Calculated properties

Zr5S4 [I4/m, No. 87], at 10 GPa / GGA-PBEsol / volume 18.1 Å³ per atom
Ni5PtSi3 [Amm2, No. 38] / BLYP / density of states within about 0.2 eV of the Fermi level 0.248 states/eV per atom
TaTi [P4/nmm], +3% biaxial strain in the (100) plane / r²SCAN / lattice constant c 6.662 Å / density 10.52 g/cm³ / mean distance to the nearest neighbour 2.842 Å / shortest distance from Ta to its first shell of neighbours 2.837 Å / longest distance from Ta to its first shell of neighbours 3.411 Å / strain normal to the (100) plane -3.732 %
C6H6N2O2Te [P-1, No. 2], +2% biaxial strain in the (001) plane, other dimensions held / HSE06+D3(BJ) / calculated smallest direct gap 3.115 eV / hole mass (harmonic mean over directions) 2.309 m_e
ordered Hf0.5Ti0.5Se2 [P-1, No. 2] / r2SCAN+D3(BJ) / lattice constant a 3.652 Å / lattice constant b 6.325 Å / lattice constant c 12.77 Å / density 6.370 g/cm³ / mean distance to the nearest neighbour 2.583 Å
Fe2In3 [P-3m1, No. 164] / r²SCAN / density of states within about 0.2 eV of the Fermi level 0.327 states/eV per atom / spin polarisation near the Fermi level -31.64 % / shear modulus (Hill average) 28.46 GPa / Young's modulus (Hill average) 75.94 GPa / elastic constant C11 114.5 GPa / elastic constant C12 80.81 GPa
CsCrAs2S7 [C2, No. 5], on the lattice of CsCrP2S7 / r²SCAN / magnetic moment 0.27 μB per atom
Ta4TiNbFe2 [P4/mmm, No. 123] / rMS-RPBEl / density of states within about 0.2 eV of the Fermi level 0.694 states/eV per atom / spin polarisation near the Fermi level 4.19 % / largest spin moment on one atom 1.125 μB
ordered Sr0.5Ca0.5NiAl3 [Amm2, No. 38] / HSE / density of states within about 0.2 eV of the Fermi level 0.364 states/eV per atom
γ-MnS [P63mc], at 2 GPa / r²SCAN (remark: not the ground state) / volume 21.9 Å³ per atom; vs expt.: MnS (F-43m) at ambient pressure: volume = 21.95 Å³/atom (diffraction)
monoclinic Cu2SiS3, +3.6% shear strain between [100] and [010] / r²SCAN / calculated band gap 1.60 eV; vs expt.: unstrained Cu2SiS3 (Cc): band gap = 2.56 eV (powder)
ordered Sc0.5Ga0.5N [P3m1, No. 156], at 3 GPa / GGA-PBEsol / hole mass (harmonic mean over directions) 2.274 m_e